Computed values

Crystal  Space group  Case  experiment  Method  Remark  Result
La<sub>2</sub>MnCoSi<sub>2</sub>  P-4m2  uniaxial strain ε = +2.4% along [110]  -  MACE-MPA-0 (machine-learned potential)  -  volume 20.7 Å³/atom
MoAl<sub>3</sub>  I4/mmm  -  -  DFT-PBE  -  lowest optical phonon at the zone centre (negative if imaginary) 191.4 cm⁻¹
MgCdZnO<sub>3</sub>  P3m1  uniaxial strain ε = +0.75% along [1-100]  -  WC  -  calculated smallest direct gap 0.919 eV
H  Cmmm  +2.25% shear strain between [010] and [100]  unstrained H2 (P63/mmc): band gap 14.5 eV (vacuum-ultraviolet absorption)  GW (G0W0@LDA)  -  calculated band gap 14.09 eV
W<sub>5</sub>Mo<sub>2</sub>  Fmmm  +3.6% [010] uniaxial strain, lateral dimensions fixed  -  DFT-r2SCAN  -  density of states within about 0.2 eV of the Fermi level 0.476 states/eV per atom; uniaxial stress, positive in tension 16.24 GPa
Y<sub>2</sub>HgZrO<sub>6</sub>  P2<sub>1</sub>/c  -  -  MACE-MPA-0+D3(BJ) (machine-learned potential)  -  shear modulus (Hill average) 41.71 GPa; Young's modulus (Hill average) 104.9 GPa
KH<sub>2</sub>PO<sub>3</sub>S  Cm  +1% biaxial strain in (010), no Poisson relaxation  -  DFT (LDA)  -  electron effective mass 0.44 m_e
ordered W<sub>0.5</sub>Mo<sub>0.5</sub>O<sub>3</sub>  P42<sub>1</sub>2  -  -  DFT-PBE  -  electron effective mass 0.20 m_e
NiAs-type titanium monotelluride  -  -  -  DFT-PBEsol  -  formation energy -0.69 eV/atom
Mn<sub>3</sub>Fe<sub>3</sub>Sn<sub>2</sub>  P4mm  -  -  RPBE  -  density of states within about 0.2 eV of the Fermi level 0.639 states/eV per atom; spin polarisation near the Fermi level 12.55 %; largest spin moment on one atom 2.230 μB
GaAs (gallium(III) arsenide)  P6<sub>3</sub>/mmc  -  GaAs (F-43m): volume 22.59 Å³/atom (diffraction)  PBE+D3(BJ)  -  volume 19.0 Å³/atom
NbO<sub>2</sub> (niobium dioxide)  -  isolated sheet  -  SevenNet-l3i5 (machine-learned potential)  -  lowest optical phonon at the zone centre (negative if imaginary) 142.3 cm⁻¹
Ta<sub>2</sub>O<sub>5</sub> (tantalum(V) oxide)  Pmmn  uniaxial strain ε = -0.5% along [001]  unstrained Ta2O5 (rhombic): density 8.2 g/cm³  DFT-PBE  -  lattice constant a 3.872 Å; lattice constant b 13.14 Å; lattice constant c 3.886 Å; density 7.422 g/cm³; mean distance to the nearest neighbour 1.934 Å; shortest distance from Ta to its first shell of neighbours 1.904 Å
YScTa<sub>2</sub>O<sub>8</sub>  P2  +0.75% (010) biaxial strain  -  DFT-r2SCAN  -  energy relative to the unstrained cell 1.308 meV/atom; mean in-plane stress, positive in tension 2.518 GPa
TiMoN  I-4m2  -  -  PET-OMAD-S (machine-learned potential)  -  lowest optical phonon at the zone centre (negative if imaginary) 183.5 cm⁻¹
BiSbO<sub>2</sub>Se<sub>2</sub>  Cmmm  -  -  MACE-MPA-0 (machine-learned potential)  doubtful: it relaxed to a cell whose proportions differ from the given one's by over 8%  formation energy -0.58 eV/atom
ordered Ba<sub>0.5</sub>Sr<sub>0.5</sub>TiO<sub>3</sub>  Amm2  -  Ba0.5Sr0.5TiO3 (alloy, Pm-3m): optical gap 3.05 eV (film, spin-coated at 5500 rpm on Si(100), annealed 850 C, reflectance Tauc plot)  DFT-HSE06  -  calculated band gap 3.46 eV
ScSbO<sub>3</sub>  R-3  -  -  DFT-r2SCAN  -  volume 13.7 Å³/atom
ordered Ta<sub>0.6</sub>Nb<sub>0.4</sub>C  C2/m  -  -  DFT-PBEsol  -  density of states within about 0.2 eV of the Fermi level 0.341 states/eV per atom
Janus SnSSe  P3m1  -0.8% (0001) biaxial strain  -  PBE+D3  -  energy relative to the unstrained cell 1.131 meV/atom; mean in-plane stress, positive in tension -0.943 GPa
Si (silicon)  Ia-3  at 4.5 GPa  -  PET-MAD-S 1.6 (machine-learned potential)  -  lowest optical phonon at the zone centre (negative if imaginary) 166.1 cm⁻¹
scheelite-type NaO<sub>4</sub>I  -  +3% (001) biaxial strain  -  optB88-vdW  doubtful  hole mass (harmonic mean over directions) 3.607 m_e
TiCoSi  Pnma  -  -  rVV10  -  volume 13.1 Å³/atom
In<sub>3</sub>AlSbN<sub>3</sub>  Pmm2  -  -  PET-MAD-S 1.6 (machine-learned potential)  -  lowest optical phonon at the zone centre (negative if imaginary) 74.61 cm⁻¹